Calculated properties

PBEsol run on NaSnSb (space group P63mc, hexagonal) finished: volume per atom = 31.0 Å3/atom
MACE-MPA-0 (machine-learned potential) run on CdSb-type ZnAs finished: volume per atom = 20.4 Å3/atom [experiment: volume 19.49 Å³/atom (300 K, diffraction)]
PBEsol run on Ta2Nb2CN3 (space group P3m1, trigonal) finished: volume per atom = 10.6 Å3/atom
SevenNet-0 (machine-learned potential) run on HfZrSiGeO8 (space group P2, monoclinic) finished: volume per atom = 12.3 Å3/atom
SevenNet-l3i5 (machine-learned potential) run on LaYScAlO6 (space group R3) finished: volume per atom = 12.1 Å3/atom
revPBE+D3(BJ)+U run on Cu2InGaO4 (space group P-3m1, trigonal) finished: volume per atom = 12.5 Å3/atom
PET-OMat-S (machine-learned potential) run on Ga2B2SbP3 (space group Fmm2, orthorhombic) finished: volume per atom = 17.5 Å3/atom
r2SCAN+rVV10 run on beta-MgCl2 (space group P-3m1, trigonal) finished: volume per atom = 22.1 Å3/atom [experiment: volume 22.68 Å³/atom (diffraction)]
PET-OMat-S (machine-learned potential) run on Hg4SeTeS2 (space group Pmm2) finished: volume per atom = 30.3 Å3/atom
LDA run on NiCuIn (space group P3m1, trigonal) finished: volume per atom = 13.4 Å3/atom
PBE+D3(BJ) run on BiSbTe3 (space group R3m, rhombohedral) finished: volume per atom = 32.5 Å3/atom
PET-MAD-S 1.6 (machine-learned potential) run on GaAlSbAs (space group Cm) finished: volume per atom = 25.8 Å3/atom
MACE-MPA-0 (machine-learned potential) run on ordered Mg0.5Zn0.5S (space group P-4m2, tetragonal) finished: volume per atom = 21.7 Å3/atom
PBE run on Fe2CoNi2 (space group Imm2) finished: volume per atom = 11.2 Å3/atom
PET-OMAD-S (machine-learned potential) run on Cs2PbSnBr5Cl (space group Amm2, orthorhombic) finished: volume per atom = 38.5 Å3/atom
r2SCAN run on Mg3Al (space group P63/mmc) finished: volume per atom = 20.5 Å3/atom